First-principles data

Calculations on the (100) face of KAg3Se2 (potassium silver selenide) (C2/m) (15.1 Å film) with GGA-PBE yield a surface energy of 0.41 J/m².
Calculations on VMoCo2Si2 (vanadium molybdenum cobalt silicide) (P-4m2) with WC (remark: doubtful) yield a density of states within about 0.4 eV of the Fermi level of 0.728 states/eV per atom.
With GGA-PBE, we obtain for the (100) platinum digermanide surface (Pnnm) (8.7 Å film) a density of states within about 0.2 eV of the Fermi level of 0.612 states/eV per atom.
Calculations on the (100) Ge1 Si1 W1 surface (I4mm) (4.9 Å film) with r2SCAN meta-GGA yield a density of states within about 0.2 eV of the Fermi level of 0.426 states/eV per atom.
With HSE06@PBE, we obtain for the (10-10) wurtzite gallium nitride surface (5.6 Å film) a computed smallest direct gap of 3.032 eV. Experiment gives bulk GaN (hexagonal, P63mc) a band gap of 3.4 eV.
With GGA-PBEsol, we obtain for a neutral Si vacancy (site 1 of 2) in Mg1 N4 Si2 Zn1 (Pc) (32-atom cell) a largest spin moment on one atom of 0.520 μB.
Calculations on a neutral native Bi interstitial in LaSc2BiO6 (lanthanum scandium bismuth oxide) (R3) (30-atom cell, from the pure elements) with revPBE (remark: doubtful: it includes the strain energy of another functional's geometry) yield a defect formation energy of 7.46 eV.
Calculations on the (0001) beta-germanium nitride surface (P6_3/m) (6.2 Å film) with revPBE+D3(BJ) yield an electron affinity of 4.67 eV.
Calculations on intermetallic Ru3Rh2NiAl6 (C2/m) with GGA-PBE yield a density of states within about 0.4 eV of the Fermi level of 0.256 states/eV per atom.
Calculations on a S atom occupying a N lattice site (site 2 of 6) in Ga4ScAlN6 (gallium scandium aluminum nitride) (Cm) (1 in 18) with DFT-LDA (remark: doubtful: it includes the strain energy of another functional's geometry) yield a substitution energy of 3.27 eV.
With GGA-PBE, we obtain for the (110) intermetallic LuReNiAl surface (F-43m) (6.7 Å film) a density of states within about 0.2 eV of the Fermi level of 1.014 states/eV per atom.
Calculations on the (100) face of lautite (CuAsS) (17.1 Å film) with r2SCAN meta-GGA (remark: doubtful: it includes the strain energy of another functional's geometry) yield a surface energy of 0.44 J/m².
Calculations on neutral Al on the As site (next to 1 Ga and 3 In) in In2GaAlAs4 (indium gallium aluminum arsenide) (R3m) (32-atom cell) with GGA-PBEsol (remark: doubtful) yield a net spin moment of the cell of 0.194 μB and a largest spin moment on one atom of 0.014 μB.
Calculations on the (10-10) wurtzite copper(I) chloride surface (P6_3mc) (6.6 Å film) with r2SCAN meta-GGA (remark: doubtful: the cells may differ in a second way, such as a distortion that only some of them made, so their differences needn't come from the stated change) yield a computed smallest direct gap of 1.610 eV. Experiment gives bulk CuCl (F-43m) a band gap of 3.4 eV (direct).
Calculations on a C atom occupying a N lattice site (site 2 of 4) in Ge1 N4 Si2 (P2_1/m) (1 in 16) with RPBE (remark: doubtful: it includes the strain energy of another functional's geometry) yield a substitution energy of 2.81 eV.
With DFT-LDA, we obtain for a Cl atom occupying a S lattice site in demicheleite-(I) (bismuth sulfoiodide) (1 in 8) (remark: doubtful: it includes the strain energy of another functional's geometry) a substitution energy of 0.07 eV.
Calculations on the (11-20) face of GaAl2Sb3 (gallium aluminum antimonide) (P3m1) (10.9 Å film) with GGA-PBEsol yield a surface energy of 0.61 J/m².
With r2SCAN+SOC, we obtain for a Sb atom occupying a Si lattice site in LiRh2Si2 (lithium rhodium silicide) (P4/mbm) (1 in 12) a density of states within about 0.4 eV of the Fermi level of 0.263 states/eV per atom.
With PET-MAD-S 1.6 (machine-learned potential), we obtain for rock-salt lead sulfide an energy of formation of -0.71 eV per atom. Experiment gives it a formation enthalpy of -98 kJ/mol, or -0.508 eV/atom (298 K).
With GGA-PBEsol, we obtain for the (001) surface of NiB (Cmcm) (7.4 Å film) a density of states within about 0.2 eV of the Fermi level of 0.337 states/eV per atom.
Calculations on a Sn atom occupying a Sb lattice site in beta-tin-type indium antimonide (under -0.8% of biaxial strain in the (001) plane, 25% Sn) with GGA-PBEsol yield a density of states within about 0.4 eV of the Fermi level of 0.413 states/eV per atom.
With r2SCAN meta-GGA, we obtain for the (100) ordered Ta0.5Nb0.5N surface (Imm2) (8.7 Å film) a density of states within about 0.2 eV of the Fermi level of 0.482 states/eV per atom.
With HSE06@PBE, we obtain for a neutral F interstitial in Mg2SiGeO6 (Cm) (30-atom cell) a computed widest gap near the Fermi level of 3.810 eV, a computed gap between filled and empty levels of 0.637 eV, a net spin moment of the cell of 1 μB and a largest spin moment on one atom of 0.191 μB.
With GGA-PBE, we obtain for Y2TaNbO8 (yttrium tantalum niobium oxide) (P1) a mean distance from Ta to its 7 nearest neighbours of 2.080 Å.
With GGA-PBE, we obtain for a freestanding sheet of ordered GeS0.5Se0.5 (P2_1/m) (2 layers) a computed band gap of 1.17 eV. In the lab, bulk GeS0.5Se0.5 (alloy, Pnma) shows a band gap of 1.28 eV (optical absorption).
Calculations on the (010) face of In2GaAlSb4 (indium gallium aluminum antimonide) (Cm) (4.5 Å film) with r2SCAN+D3(BJ) yield an electron affinity of 3.72 eV.
Calculations on a neutral native Cd interstitial in intermetallic Mg5Cd (C2/m) (36-atom cell, Mg-rich) with PET-OMat-S (machine-learned potential) yield a defect formation energy of 1.82 eV.
With GGA-PBE, we obtain for a neutral H interstitial in spinel MgIn2O4 (Fd-3m) (28-atom cell) (remark: doubtful) a net spin moment of the cell of 0.095 μB and a largest spin moment on one atom of 0.010 μB.
Calculations on the (100) intermetallic AgCu2AuSn2 surface (I4mm) (4.1 Å film) with PET-MAD-S 1.6 (machine-learned potential) yield a surface energy of 0.82 J/m².
Calculations on Bi5SbSe4Te5 (P3m1) with r2SCAN+rVV10 (remark: doubtful: it includes the strain energy of another functional's geometry) yield an energy of formation of -0.31 eV per atom.
With GGA-PBEsol, we obtain for Cr2FeRuN (chromium iron ruthenium nitride) (P4/mmm) (remark: doubtful) a lattice constant a of 3.764 Å, a lattice constant c of 3.670 Å, a density of 8.779 g/cm³, a mean distance to the nearest neighbour of 2.012 Å, a mean distance from Fe to its 2 nearest neighbours of 1.835 Å and a mean distance from Ru to its 2 nearest neighbours of 2.628 Å.
With PET-OMat-S (machine-learned potential), we obtain for B3 Ca2 Li1 Mg2 N6 (Fmmm) a bulk modulus of 92 GPa.